Computed values

| Crystal | Space group | System | Method | Remark | Result | experiment |
|---|---|---|---|---|---|---|
| SrGaAsO | P6₃mc | - | r2SCAN meta-GGA | - | elastic shear modulus 38 GPa; Young modulus 96 GPa | - |
| PbY2Te4 | C2/m | - | r2SCAN+rVV10 | - | elastic shear modulus 22 GPa; Young modulus 52 GPa | - |
| magnesium selenate | Cmcm | - | HSE06 hybrid DFT | - | computed minimum direct band gap 5.57 eV; computed fundamental gap including spin–orbit effects 5.48 eV; mass density 3.77 g cm⁻³; energy relative to competing phases -57 meV/atom | - |
| La₃YO₆ | Ia3̄ | - | r2SCAN meta-GGA | - | elastic shear modulus 46 GPa; Young modulus 123 GPa | - |
| Ag₂ZnSiTe₄ (101) surface | I4̄ | - | r2SCAN+rVV10 | - | surface energy γ 0.4 J m-2 | - |
| La4SiO2 | I4/mmm | (110) surface | r2SCAN meta-GGA | - | work function 2.4 eV | - |
| Ga₄AlSb₅ | R3m | v_Ga× | r2SCAN+rVV10 | - | change in total cell magnetization due to one vacancy 0.00 μB | - |
| ScPd6Si4 | P-6m2 | - | DFT-LDA | - | magnetic moment per atom 0.0 Bohr magnetons per atom | - |
| ScNi2Ga | P63/mmc | - | r2SCAN meta-GGA | - | magnetic moment per atom 0.0 Bohr magnetons per atom | - |
| Cd₄ZnTe₅ | I4̄ | - | r2SCAN+rVV10, without spin-orbit coupling, over all directions | - | m_e* 0.10 mₑ | - |
| ZrNiSi₂ | Cmcm | - | r2SCAN meta-GGA | - | computed band gap E_g 0.0 eV | - |
| zinc-blende BeSe | F-43m | (110) surface, atoms: as cut | r2SCAN+rVV10 | - | E_vac − E_VBM (semilocal DFT) 5.51 eV; EA (semi-local DFT) 2.44 eV | - |
| dilanthanum trisulfide | Pnma | - | r2SCAN meta-GGA | - | V/N 25 Å³/atom | volume 25.78 Å³/atom (diffraction) |
| NaSrFeF6 | P212121 | (010) surface | r2SCAN+U | - | E_vac − E_VBM 6.9 eV | - |
| CsCl-type ruthenium monosilicide | Pm3̄m | - | derived from r2SCAN, and from the RPA on the lowest face (on RPBE's orbitals, with r2SCAN's relaxation) | - | shear modulus × atomic spacing / surface energy (RPA) 13.8 | - |
| Li4GaGe | P6/mmm | - | r2SCAN meta-GGA | - | mass density 3.18 g cm⁻³; energy relative to competing phases 48 meV/atom; cohesive energy per atom 2.50 eV/atom; N(E_F) 0.20 per eV per atom | - |
| Ta₄BTe₈ | Pbam | - | r2SCAN+rVV10 | - | ω_p,min over all directions 0.78 eV; max. eigenvalue of the ω_p tensor 2.97 eV; ħω_p,a 0.78 eV; ω_p (E ∥ b) 0.96 eV; c-axis plasma frequency 2.97 eV; r.m.s. velocity on the Fermi surface 3.65 10⁵ m/s | - |
| Ti₄NbIn₃ | I4/mmm | - | r2SCAN meta-GGA | - | elastic shear modulus 49 GPa; Young modulus 128 GPa | - |
| AlV4Te8 | C2/m | - | r2SCAN+rVV10 | - | V/N 25 Å³/atom | - |
| Ho₂CoGa₈ | P4/mmm | Hᵢ | r2SCAN meta-GGA | in a cell of 22 atoms | binding energy of an extra hydrogen atom to the host lattice -0.62 eV; relaxation volume of one H interstitial 4.5 Å^3 | - |
| Zr₂Cu₂In | P4₂/mnm | - | r2SCAN meta-GGA | the magnetic order is undecided | magnetic moment per atom 0.2 Bohr magnetons per atom | - |
| Y2Zr3Ge4 | P21/c | - | r2SCAN meta-GGA | - | V/N 21 Å³/atom | - |
| delafossite YCuO2 | R-3m | (01-12) surface | r2SCAN meta-GGA | - | E_vac − E_VBM 4.6 eV | - |
| Al₂MoO₆ | P4₂/mnm | - | r2SCAN+U | - | bulk modulus B 235 GPa | - |